Calculated properties

PET-OMat-S (machine-learned potential) gives PbSiS4 [I-4] (remark: doubtful: it relaxed to a cell whose proportions differ from the given one's by over 8%; without LO-TO splitting) a maximum zone-center phonon frequency (no LO-TO splitting) of 510 cm-1.
SevenNet-l3i5 (machine-learned potential) gives Ge7C [P-43m] (remark: without LO-TO splitting) a maximum zone-center phonon frequency (no LO-TO splitting) of 504 cm-1.
DFT-PBEsol gives CaF2-type cobalt disilicide (biaxially strained by -3% in the (001) plane) (remark: without LO-TO splitting) a maximum zone-center phonon frequency (no LO-TO splitting) of 379 cm-1.
r2SCAN+rVV10 gives tetragonal copper(II) selenide [P4/nmm, #129] (uniaxial ε_[110] = +1.6%, ε$_{⊥}$ = 0) (remark: without LO-TO splitting) a maximum zone-center phonon frequency (no LO-TO splitting) of 234 cm-1. Experimentally, unstrained CuSe (hexagonal CuSe, P63/mmc) has a highest zone-centre phonon of 262 cm⁻¹ (powder, micro-Raman spectroscopy).
revPBE gives WC-type molybdenum phosphide (remark: without LO-TO splitting) a maximum zone-center phonon frequency (no LO-TO splitting) of 396 cm-1. When it is measured, the highest zone-centre phonon is 409 cm⁻¹ (single crystal, Raman at room temperature).
PET-OMAD-S (machine-learned potential) predicts that rhombohedral Al$_{4}$In$_{3}$As$_{3}$Sb$_{4}$ [R3m, #160] (remark: without LO-TO splitting) has a maximum zone-center phonon frequency (no LO-TO splitting) of 349 cm-1.
PET-OMAD-S+D3(BJ) (machine-learned potential) gives a 2D form of PtSnSe$_{4}$ (uniaxial ΔL/L$_{0}$ = +1.2% along the in-plane direction orthogonal to a shortest lattice vector) (remark: without LO-TO splitting) a maximum zone-center phonon frequency (no LO-TO splitting) of 234 cm-1.
DFT-r2SCAN predicts that trigonal HgPbSeTe [P3m1, #156] (remark: without LO-TO splitting) has a maximum zone-center phonon frequency (no LO-TO splitting) of 144 cm-1.
DFT-PBEsol predicts that rhombohedral ordered In$_{0.5}$Al$_{0.5}$P$_{0.5}$Sb$_{0.5}$ [R3m, #160] (+2% equibiaxial strain in (0001), other strain components zero) (remark: without LO-TO splitting) has a maximum zone-center phonon frequency (no LO-TO splitting) of 397 cm-1.
PET-MAD-S 1.6 (machine-learned potential) gives TiSiO4 [F-43m] (+2.4% shear strain between [110] and [001]) (remark: without LO-TO splitting) a maximum zone-center phonon frequency (no LO-TO splitting) of 1057 cm-1.
DFT-PBEsol gives beta-lithium aluminate (in the unit cell of LiGaO$_{2}$) (remark: without LO-TO splitting) a maximum zone-center phonon frequency (no LO-TO splitting) of 785 cm-1.
GFN1-xTB (tight binding) predicts that rhombohedral CSi$_{7}$ [R3, #146] (remark: without LO-TO splitting) has a maximum zone-center phonon frequency (no LO-TO splitting) of 571 cm-1.
DFT-PBE predicts that B2 cesium chloride (biaxially strained by -1.5% in the (001) plane) (remark: without LO-TO splitting) has a maximum zone-center phonon frequency (no LO-TO splitting) of 81 cm-1. As measured, CsCl (Pm-3m) has a highest zone-centre phonon of 101 cm⁻¹ (film, far-infrared transmission).
DFT-PBE gives CaCu2O2 [I41/amd] (on the lattice of SrCu2O2) (remark: without LO-TO splitting) a maximum zone-center phonon frequency (no LO-TO splitting) of 522 cm-1.
PET-OMat-S (machine-learned potential) predicts that orthorhombic ordered NbAs$_{0.25}$P$_{0.75}$ [Pmm2, #25] (remark: without LO-TO splitting) has a maximum zone-center phonon frequency (no LO-TO splitting) of 365 cm-1.
DFT-PBEsol predicts that YBi2Pb [P4/mmm] (remark: without LO-TO splitting) has a maximum zone-center phonon frequency (no LO-TO splitting) of 107 cm-1.